Computed values

* (11-20) beta-molybdenum disilicide surface in No. 180, 3.8 Å thick layer: r²SCAN+D3(BJ) work function 4.48 eV [experiment: MoSi2 (I4/mmm): work function 4.73 eV]
* ordered Cd0.75Zn0.25S in No. 215, point defect V(S)^0, 32-atom cell, chemical potentials of the pure elements: PBE+D3(BJ) (remark: doubtful: it includes the strain energy of another functional's geometry) formation enthalpy 2.50 eV
* (100) SrCu2S2 surface in No. 139, 11.2 Å thick layer: r²SCAN0 calculated direct band gap 1.850 eV
* TlInP2 in No. 8, point defect Si(In), biaxially strained by -2% in the (11-20) plane ({110} in cubic notation), substituted fraction 1/9: PET-OMAD-S (machine-learned potential) substitution energy E_sub 0.13 eV
* MnFePtCo in P4mm, (110) surface, 6.1 Å film: r2SCAN near-Fermi-level density of states (DOS, window half-width ≈ 0.2 eV) 0.538 states/eV per atom, spin polarisation of the electronic states near the Fermi level -50.71 %, maximum site-projected spin moment 4.082 μB
* manganese phosphorus triselenide (MnPSe3) in No. 12, free-standing 2D crystal, 1 monolayer: rev-vdW-DF2 net magnetic moment μ 0.91 μB per atom
* α-LiH2N, point defect V(H)^0 (site 1 of 2), 32-atom cell, chemical potentials of the pure elements: PET-OMat-S+D3(BJ) (machine-learned potential) formation enthalpy 2.56 eV
* (110) full-Heusler Co2ZrGa surface, 6.3 Å thick layer: r2SCAN net magnetic moment μ 0.33 μB per atom
* W3MoS7Te in No. 8, free-standing 2D crystal, 1 monolayer: LDA (remark: doubtful) IP 5.46 eV
* BaB2S4 in Cc, neutral B interstitial, 28-atom cell: optB88-vdW total spin magnetic moment of the cell 1 μB, maximum site-projected spin moment 0.529 μB
* PtNiCuAl3 in No. 160, point defect Zn(Al) (next to 3 Al, 3 Cu, 3 Ni and 1 Pt), site fraction 1/12: r2SCAN near-Fermi-level density of states (DOS, window half-width ≈ 0.4 eV) 0.486 states/eV per atom
* (0001) α-quartz-type beryllium fluoride surface, 10.4 Å thick layer: r2SCAN surface energy σ 0.95 J/m^2
* B2 TiRu in No. 221, point defect Ru(Ti)^0, 32 atoms/cell: PBE near-Fermi-level density of states (DOS, window half-width ≈ 0.4 eV) 0.460 states/eV per atom
* La4ZrSi2O12 in R-3: HSE06@PBE calculated electronic band gap 6.24 eV
* (001) Sn4Ge3 surface in No. 12, 12.3 Å thick layer: optB88-vdW (remark: doubtful: it includes the strain energy of another functional's geometry) surface energy σ 0.36 J/m^2
* In2GaPAs2 in P3m1, neutral In-on-As antisite (next to 4 In), 24-atom cell: LDA calculated E_gap (HOMO-LUMO) 0.000 eV
* (11-20) Cs6O2ICl surface in No. 187, 8.1 Å thick layer: SCAN IP 2.48 eV
* ordered Ta0.5Nb0.5O2 in No. 47: r2SCAN near-Fermi-level density of states (DOS, window half-width ≈ 0.4 eV) 0.375 states/eV per atom
* CdHgSTe in P3m1: PET-MAD-S 1.6 (machine-learned potential) enthalpy of formation -0.39 eV atom⁻¹
* Ga2Al3As4Sb in No. 160: PBEsol (remark: without LO-TO splitting) top zone-centre optical mode 368 cm-1
* (11-20) AuGaSTe surface in No. 160, 4.3 Å thick layer: PBE mean nearest-neighbour distance 2.395 Å, extent of the slab's atomic coordinates along the surface normal 2.811 Å, minimum nearest-neighbour distance 2.321 Å
* ordered Ga0.5In0.5Sb in No. 156, point defect Si(Sb) (next to 3 Ga and 1 In), 25% Si doping: PBE cell parameter a 4.361 Å, lattice parameter c 7.442 Å, average distance from the impurity site to the 4 nearest atoms 2.576 Å, relative variation of the volume per atom -7.122 %
* In4AlP2As3 in No. 8: PBEsol enthalpy of formation -0.24 eV atom⁻¹
* graphite (carbon) in No. 194, free-standing 2D crystal, 3 monolayers: HSE06 calculated electronic band gap 0.00 eV [experiment: C (P63/mmc): band gap 0.0 eV (film, 1 layer, electrical transport in field-effect transistors)]
* Zn4Se2TeS in No. 121, point defect Se(S)^0, 32-atom cell, chemical potentials of the pure elements: PBEsol formation enthalpy 0.31 eV
* (11-20) CuPt-ordered In0.5Al0.5P surface in No. 160, 8.0 Å thick layer: HSE03 calculated electronic band gap 1.93 eV [experiment: In0.5Al0.5P (alloy, F-43m): smallest direct gap 2.61 eV (film, 6e+17 carriers per cm³, p-type cladding layer in laser structure, photoreflectance)]
* H2NiSO5 in C2/c: PBE maximum site-projected spin moment 1.637 μB
* ordered Sn0.5Ge0.25Si0.25 in No. 160: PET-OMat-S (machine-learned potential) (remark: without LO-TO splitting) top zone-centre optical mode 311 cm-1
* fluorite-type CoSi2 in Fm-3m, (110) surface, 3.8 Å film: PBE mean nearest-neighbour distance 2.287 Å, extent of the slab's atomic coordinates along the surface normal 2.059 Å, minimum nearest-neighbour distance 2.287 Å
* Ni4FePt3 in No. 139: PBEsol near-Fermi-level density of states (DOS, window half-width ≈ 0.4 eV) 1.162 states/eV per atom, spin polarisation of the electronic states near the Fermi level -43.72 %, maximum site-projected spin moment 3.099 μB, E_mix (ref. NiFe and NiPt, both P4/mmm) -28.18 meV/atom
* (010) Ca2Cu surface in No. 62, 8.3 Å thick layer: r2SCAN (remark: doubtful: it includes the strain energy of another functional's geometry) surface energy σ 0.69 J/m^2
* zeta-Fe2N-type ditungsten carbide, point defect W(i)^0, 24 atoms/cell: PBEsol near-Fermi-level density of states (DOS, window half-width ≈ 0.4 eV) 0.451 states/eV per atom